DFT results

crystal, space group, system, functional, remark, result, experiment
In3Al2N2Sb3, "R3m, rhombohedral", -, rMS-RPBEl, -, volume 24.8 Å³/atom, -
KC2N2I, "C2/m, monoclinic", +1% uniaxial strain along [010], DD-RSH-CAM, -, calculated band gap 7.85 eV, -
ZrPd2O6, P-31m, -, vdW-DF, -, formation energy -1.55 eV/atom, -
MoP2, C2/m, -, MACE-MPA-0 (machine-learned potential), -, bulk modulus 167 GPa, MoP2 (Cmc21): bulk modulus = 238 GPa (equation-of-state fit to compression data)
Hf4N3, "C2/m, monoclinic", -, DFT (r2SCAN), -, density of states within about 0.2 eV of the Fermi level 0.344 states/eV per atom; shear modulus (Hill average) 126.7 GPa; Young's modulus (Hill average) 321.7 GPa; Poisson's ratio (Hill average) 0.269; longitudinal speed of sound in a polycrystal 5.437 km/s; transverse speed of sound in a polycrystal 3.055 km/s, -
CsAlS2, "R-3m, rhombohedral", -, hybrid DFT (HSE06), -, density 4.040 g/cm³; mean distance to the nearest neighbour 2.707 Å; lattice constant a 3.681 Å; lattice constant c 23.54 Å; mean distance from the Al site to its 6 nearest neighbours 2.477 Å, -
In5AlP3Sb3, "P3m1, trigonal", -, SevenNet-0 (machine-learned potential), -, formation energy -0.16 eV/atom, -
cubic perovskite SrNbO3, "Pm-3m, cubic", +0.8% biaxial strain in the (111) plane, DFT (r2SCAN), -, lattice constant a 4.049 Å; density 5.718 g/cm³; mean distance to the nearest neighbour 2.189 Å; shortest distance from Sr to its first shell of neighbours 2.848 Å; longest distance from Sr to its first shell of neighbours 2.878 Å; strain normal to the (111) plane -0.820 %, "unstrained SrNbO3 (cubic perovskite, Pm-3m): a = 4.023 Å"
Fr2PtF6, Fm-3m, on the lattice of Fr2NiF6, hybrid DFT (HSE06), -, calculated smallest direct gap 5.080 eV; median energy of the optical transitions 13.81 eV, -
Sc2AsTe, "R-3m, rhombohedral", +3% uniaxial strain along [11-20], DFT (r2SCAN), -, lattice constant c 19.87 Å; density 5.216 g/cm³; mean distance to the nearest neighbour 2.770 Å; shortest distance from Sc to its first shell of neighbours 2.700 Å; longest distance from Sc to its first shell of neighbours 3.013 Å; mean transverse strain -0.743 %, -
ScCu3O6, "Cmmm, orthorhombic", "-1.5% uniaxial strain along [010], other dimensions held", v2-sregTM, -, density of states within about 0.2 eV of the Fermi level 0.659 states/eV per atom, -
Ti3GaN2, "P63/mmc, hexagonal", at 5 GPa, MGGAC, -, density of states within about 0.4 eV of the Fermi level 0.455 states/eV per atom, -
C8H6Br4, "P-1, triclinic", at 6 GPa, DD-RSH-CAM+SOC, -, calculated smallest direct gap 4.981 eV, -
Cr3SnN, "Pm-3m, cubic", -, DFT (PBEsol), -, density 8.205 g/cm³; mean distance to the nearest neighbour 2.101 Å; lattice constant a 3.880 Å; mean distance from the Sn site to its 12 nearest neighbours 2.744 Å, a = 3.974 Å (cubic antiperovskite)
NbIrCo, P63/mmc, -, DFT (PBEsol), without LO-TO splitting, highest zone-center phonon frequency 254 cm-1, -
SrCu3InS4, Ama2, -, DFT (r2SCAN), -, mean electron effective mass 0.24 m_e, -